According to PET-MAD-S 1.6+D3(BJ) (machine-learned potential), Si2CGe in I-42d (+2% biaxial strain in the (001) plane) (remark: without LO-TO splitting) has a highest optical phonon frequency at Γ of 667 cm^-1.

According to r²SCAN, W2Si3C5 in No. 119 (biaxially strained by -1% in the (001) plane) has an average volume per atom of 11.3 Å3/atom.

According to PBEsol, rock-salt LaAs in Fm-3m (-2.4% biaxial strain in the (001) plane) (remark: doubtful) has an electronic DOS in a window of about ±0.2 eV centered on the Fermi energy of 0.118 states/eV per atom.

At the PBE level, TiRu2IrO8 in Pmmm (on the lattice of HfRu2IrO8) shows a net magnetization of 0.02 Bohr magnetons per atom.

According to PBE0@PBE, Ba2LaRuO6 in No. 148 (5 GPa) has a maximum spin magnetic moment on a single atom of 1.997 μB. Measurements on Ba2LaRuO6 (P-1) at ambient pressure find an ordered moment of 1.96 μB (powder, for Ru, neutron diffraction).

At the PBEsol level, Sr5Cr5Si6 in No. 8 shows a ρ of 3.786 g/cm3, a ⟨d_NN⟩ of 2.454 Å, a cell parameter a of 10.88 Å, a b of 10.65 Å, a lattice parameter c of 7.542 Å and a β (conventional cell) of 119.6 deg.

According to r²SCAN, Al5PAs3Sb in Cm (remark: doubtful) has an effective mass of electrons of 0.33 mₑ.

At the rev-vdW-DF2 level, Al2B2N3As in P-6m2 shows an average volume per atom of 15.8 Å3/atom.